With DFT (r2SCAN), we obtain for PdAuSn₄ [P4/mmm] a lattice constant a of 4.648 Å and a lattice constant c of 6.647 Å.
Calculations on iridium replacing silicon in cubic calcium metasilicate perovskite (1 in 7) with DFT (r2SCAN) yield a lattice constant a of 3.624 Å, a mean distance from the doped site to its 6 nearest neighbours of 1.952 Å and a change in volume per atom of 4.500 %.
Calculations on sodium replacing platinum in half-Heusler TiPtGe (1 in 8) with DFT (r2SCAN) yield a lattice constant a of 5.979 Å, a mean distance from the doped site to its 8 nearest neighbours of 2.632 Å and a change in volume per atom of 1.518 %.
When Co4B6O13 (I-43m) is measured, a = 7.482 Å (diffraction). Calculations on Co4B6O13 [I-43m] with DFT (r2SCAN) (remark: not the ground state) yield a lattice constant a of 7.467 Å.
With hybrid DFT (HSE06), we obtain for Li9BiSb2 [Immm] a lattice constant a of 4.648 Å, a lattice constant b of 6.553 Å, a lattice constant c of 13.94 Å, a density of 4.029 g/cm³, a mean distance to the nearest neighbour of 2.827 Å and a shortest distance between two atoms of 2.821 Å.
Calculations on NbW2S3Te3 [Cm] with r²SCAN+D3(BJ) yield a lattice constant a of 13.61 Å, a lattice constant b of 3.416 Å, a lattice constant c of 10.46 Å, a density of 7.659 g/cm³, a mean distance to the nearest neighbour of 2.504 Å and a β of the conventional cell of 123.1 °.
Calculations on CoPt3Ni3 [Cm] with DFT (r2SCAN) yield a lattice constant a of 4.608 Å, a lattice constant b of 2.665 Å, a lattice constant c of 14.92 Å, a density of 14.96 g/cm³, a mean distance to the nearest neighbour of 2.519 Å and a mean distance from Co to its 12 nearest neighbours of 2.598 Å.
With DFT (PBEsol), we obtain for Ti₂Cu₃Si [P6₃/mmc] a lattice constant a of 4.843 Å, a lattice constant c of 7.706 Å, a density of 6.673 g/cm³, a mean distance to the nearest neighbour of 2.504 Å and a shortest distance between two atoms of 2.378 Å.
With DFT (r2SCAN), we obtain for ordered Sn₀.₁₂₅Ge₀.₈₇₅Se₀.₈₇₅Te₀.₁₂₅ [Pmm2] a lattice constant a of 3.937 Å, a lattice constant b of 11.54 Å and a lattice constant c of 8.688 Å.
With DFT (PBEsol), we obtain for antimony replacing sulfur (site 1 of 3) in ordered GeS₀.₅Se₀.₅ [P3m1] (1 in 12) a lattice constant a of 3.836 Å, a lattice constant c of 19.59 Å, a mean distance from the doped site to its 6 nearest neighbours of 2.794 Å and a change in volume per atom of 0.950 %.
Calculations on gallium replacing silicon in LuAuSi [P6̄m2] (1 in 8) with DFT (r2SCAN) yield a lattice constant a of 4.290 Å, a lattice constant c of 7.198 Å, a mean distance from the doped site to its 3 nearest neighbours of 2.578 Å and a change in volume per atom of 0.637 %.
Calculations on TiPt₄Se₈Te₂ [P3m1] with rVV10 yield a lattice constant a of 3.852 Å and a lattice constant c of 27.00 Å.
Calculations on P substituting for O (next to 1 W) in WO3 [P63/mcm] (1 in 18) with DFT (r2SCAN) yield a lattice constant a of 7.610 Å, a lattice constant c of 7.459 Å, a mean distance from the doped site to its nearest neighbour of 2.471 Å and a change in volume per atom of 5.347 %.
With DFT (r2SCAN), we obtain for Mn substituting for Ge (site 5 of 7) in Ge7C5 [Cm] (1 in 21) a lattice constant a of 12.25 Å, a lattice constant b of 3.095 Å, a lattice constant c of 9.659 Å, a mean distance from the doped site to its 2 nearest neighbours of 1.997 Å and a change in volume per atom of 0.473 %.
Calculations on indium replacing tin in Fe₃SnC [Pm3̄m] (1 in 8) with DFT (PBEsol) yield a lattice constant a of 3.787 Å, a mean distance from the doped site to its 12 nearest neighbours of 2.697 Å and a change in volume per atom of 0.357 %.
With DFT (r2SCAN), we obtain for As substituting for Te (site 1 of 3) in Ba2AlTe4 [P21/m] (1 in 16) a lattice constant a of 8.137 Å, a lattice constant b of 6.792 Å, a lattice constant c of 9.934 Å, a mean distance from the doped site to its nearest neighbour of 2.362 Å and a change in volume per atom of -0.319 %.
In the lab, GdScO3 (perovskite, Pnma) shows a density of 6.638 g/cm³ (from unit-cell volume). With DFT (PBEsol), we obtain for GdScO₃ (gadolinium scandate) [P2₁/m] a lattice constant a of 5.936 Å, a lattice constant b of 3.856 Å, a lattice constant c of 6.108 Å, a density of 6.062 g/cm³, a mean distance to the nearest neighbour of 2.069 Å and a β of the conventional cell of 101.4 °.
Calculations on ZrSnSe₄ [Cmc2₁] with r²SCAN+D3(BJ) yield a lattice constant a of 3.810 Å, a lattice constant b of 15.36 Å and a lattice constant c of 10.87 Å.
With DFT (r2SCAN), we obtain for ordered NaAlS₀.₅Se₁.₅ [C2] a lattice constant a of 11.35 Å, a lattice constant b of 6.559 Å and a lattice constant c of 6.482 Å.
Calculations on nitrogen replacing oxygen (next to 4 Er) in pyrochlore erbium stannate (1 in 28) with DFT (PBEsol) yield a lattice constant a of 10.34 Å, a mean distance from the doped site to its 4 nearest neighbours of 2.227 Å and a change in volume per atom of -0.044 %.
Calculations on In substituting for Ge in HfGeO4 [I41/amd] (1 in 8) with DFT (r2SCAN) yield a lattice constant a of 6.680 Å, a lattice constant c of 6.359 Å, a mean distance from the doped site to its 4 nearest neighbours of 1.982 Å and a change in volume per atom of 1.907 %.
In experiments on SrPdSi (P213), a = 6.5 Å. With DFT (r2SCAN), we obtain for SrPdSi [P2₁3] a lattice constant a of 6.527 Å, a density of 5.305 g/cm³, a mean distance to the nearest neighbour of 2.622 Å and a shortest distance between two atoms of 2.354 Å.
Calculations on carbon replacing nitrogen in fluorite-type uranium dinitride (1 in 32) with DFT (PBEsol) yield a lattice constant a of 5.229 Å, a mean distance from the doped site to its 4 nearest neighbours of 2.280 Å and a change in volume per atom of 0.214 %.
With DFT (r2SCAN), we obtain for nitrogen replacing oxygen (6-fold site) in Ba₂SrRuO₆ [I4/m] (1 in 24) (remark: not the ground state) a lattice constant a of 5.981 Å, a lattice constant c of 8.704 Å, a mean distance from the doped site to its nearest neighbour of 1.700 Å and a change in volume per atom of 0.333 %.